DFT results

Formula & Symmetry & System & Theory & Average volume per atom [Å3/atom] & expt. \\
\hline
Ag2ZnSiO4 & Pc, No. 7 & -0.5% uniaxial strain parallel to [001] & PET-MAD-S 1.6 (machine-learned potential) & 13.0 & unstrained Ag2ZnSiO4 (Pc): volume = 12.98 Å³/atom (diffraction) \\